Calculated properties

SnCdSe2, free-standing 2D crystal, on the lattice of SnGeSe2; PBE; avg. NN distance rNN: 2.692 angstrom; vertical distance between the top and bottom atoms: 2.960 angstrom; average of the 3 shortest interatomic distances from the Cd site: 2.660 angstrom
Ga4PAs2Sb (space group Amm2), +2% uniaxial strain along [010]; GFN1-xTB (tight binding); E_strain: 2.359 meV/atom; stress along the uniaxial loading direction (positive for tension): 1.498 GPa
Na5LiF6 (space group C2/m); PBE; enthalpy of formation: -2.74 eV atom⁻¹
CuTaS3 (space group Pnma), +2% biaxial strain in the (001) plane; PBEsol; unit-cell edge length a: 9.578 angstrom; lattice constant b: 3.543 angstrom; cell length c: 11.52 angstrom; mass per unit volume: 5.789 g cm⁻³; avg. NN distance rNN: 2.279 angstrom; smallest first-neighbour distance of tantalum: 2.298 angstrom [lab value: CuTaS3 (Pnma): a = 9.49, b = 3.53, c = 11.82 Å (diffraction, on the paper's own axes)]
Sc2Nb2AuAg (space group P1), P1 order; PET-OMat-S (machine-learned potential); isotropic shear modulus μ (Hill approximation): 33.07 GPa; Hill-averaged Young's modulus: 89.54 GPa; highest zone-center phonon frequency of the computed cell: 268.8 cm-1; energy per atom referenced to the Cm atomic arrangement: -5.168 meV/atom
Ta2Nb4AsP5 (space group Cm); PBE; enthalpy of formation: -0.96 eV atom⁻¹
Cs2Ti3MnO9 (space group C2/m); PBE+U; enthalpy of formation: -2.88 eV atom⁻¹
K2ClI (space group P4/mmm), on the lattice of Tl2ClI; r2SCAN; calculated direct band gap: 4.867 eV
TaMoSe2Te2 (space group P-6m2); r²SCAN+rVV10; DOS within ~0.2 eV of EF: 0.737 states/eV per atom
Cd2Sn2S3Se (space group Cm); PBEsol; mass per unit volume: 5.909 g cm⁻³; avg. NN distance rNN: 2.723 angstrom; unit-cell edge length a: 13.08 angstrom; lattice constant b: 4.012 angstrom; cell length c: 6.939 angstrom; β (conventional cell): 100.3 degrees
IrAl2 (space group P4/mmm); MACE-MPA-0 (machine-learned potential); stiffness matrix element C44: 63.10 GPa
Cr2MoN3 (space group P-62c); PBE (remark: doubtful); net magnetic moment μ: 0.34 μB/atom
Mg2SSe (space group P-4m2); PBEsol; lowest Γ-point phonon frequency excluding acoustic modes (imaginary reported as negative): 96.63 cm-1
K5AgS3 (space group P-62m), +1.5% biaxial strain in the (0001) plane, other dimensions held; PBE; avg. NN distance rNN: 2.920 angstrom; smallest first-neighbour distance of sulfur: 2.543 angstrom; longest S–X distance (X = first-shell neighbor): 2.543 angstrom
BSb, free-standing 2D crystal, +2% biaxial strain in its plane; r2SCAN; VBM depth below vacuum: 4.76 eV
ZnAl (space group R-3m), +3% biaxial strain in the (0001) plane, other dimensions held; LDA; DOS within ~0.2 eV of EF: 0.308 states/eV per atom; average electron speed at the Fermi level: 14.24 10⁵ m/s
WMo3O12 (space group Pm); rVV10; bulk modulus K: 61 GPa
ZrWSe5 (space group I4mm), at 1.5 GPa; GFN1-xTB (tight binding); average volume per atom: 38.2 Å³ per atom
CaPbAl4S8 (space group P422); PBE; direction-averaged hole mass mh (harmonic mean): 1.348 m0
In2PI (space group P-6m2); LDA; enthalpy of formation: -0.15 eV atom⁻¹
Mg3Zn2O5 (space group R-3m), -1.5% biaxial strain in the (0001) plane; PBE; out-of-plane strain ε⊥ for the (0001) orientation: 0.780 %
Sr3HfTi2O9 (space group P4/mmm); PBE (remark: doubtful); direction-averaged hole mass mh (harmonic mean): 1.671 m0
BiTaS4 (space group Cmmm); PBE; average volume per atom: 25.0 Å³ per atom
TaNb2N3 (space group I4/mmm); PBE; DOS within ~0.2 eV of EF: 0.459 states/eV per atom
BaPbNb2O6 (space group P4/mmm), P4/mmm order with 33% unlike pairs; LDA; DOS within ~0.4 eV of EF: 0.289 states/eV per atom
CsCl-type RuAl, -1.2% biaxial strain in the (001) plane; MACE-MPA-0 (machine-learned potential); average volume per atom: 13.4 Å³ per atom [lab value: unstrained RuAl (Pm-3m): volume = 13.39 Å³/atom (diffraction)]
Cu2CdPbTe4 (space group I-42m); PET-OMat-S (machine-learned potential); enthalpy of formation: -0.18 eV atom⁻¹
Ga3Al3Sb3Bi2As (space group Cm), at 6 GPa; PBE; average volume per atom: 26.9 Å³ per atom
HfSn3S7Se (space group Pm); PBE+D3(BJ); unit-cell edge length a: 6.382 angstrom; lattice constant b: 3.657 angstrom; cell length c: 11.72 angstrom; mass per unit volume: 5.086 g cm⁻³; avg. NN distance rNN: 2.569 angstrom; β (conventional cell): 90.48 degrees
YSc2AlN4 (space group I4/mmm); r2SCAN; calculated band gap: 0.79 eV
TiSn2S3Se3 (space group P3m1), -0.8% biaxial strain in the (0001) plane; r²SCAN+D3(BJ); out-of-plane strain ε⊥ for the (0001) orientation: 0.580 %
Hf3WTi2N6 (space group C2/m); PBEsol; enthalpy of formation: -1.64 eV atom⁻¹